First-principles data

ordered Ge0.5Si0.5O2 (space group C2221), (110) facet, 10.0 Å thick film | GGA-PBE | electron affinity: 4.56 eV
YSc2N3, film, in (110) orientation,, film thickness ~9 Å, {100}-oriented with respect to the parent cubic axes, In in place of the outermost Y | GGA-PBEsol | electron affinity: 3.80 eV
ZrPt3Se8, ultrathin sheet | HSE06@PBE | electron affinity: 4.56 eV
ZnO, (11-20) facet, 6.6 Å thick film | HSE06@PBE | electron affinity: 4.54 eV; vs measured: electron affinity 4.38 eV ((11-20) face)
ZnGeCl6, neutral Zn vacancy in a sheet, 32-atom cell | WC | electron affinity: 7.37 eV
β-TaNO (space group P21/c), (001) surface, 7.7 Å film | r²SCAN | electron affinity: 4.86 eV
InGaSSe (space group R3m), sheet, 3 layers | HSE06@PBE (remark: doubtful) | electron affinity: 4.51 eV
ordered GaTe0.5Se0.5 (space group R3m), ultrathin sheet, 3L | PBE+D3(BJ) (remark: doubtful) | electron affinity: 3.86 eV
TaNbO5 (space group Pmn21), (100) facet, 3.9 Å thick film | GGA-PBE | electron affinity: 4.01 eV
GaP, film, in (10-10) orientation,, ≈10-Å-thick layer | AM05 | electron affinity: 3.72 eV
C (space group Fd-3m), (110) surface, 5.0 Å film, hydrogen-capped | HSE06@PBE | electron affinity: 0.92 eV
Pb3C2Ge (space group P3m1), (11-20) surface, 6.0 Å film | GGA-PBE | electron affinity: 3.48 eV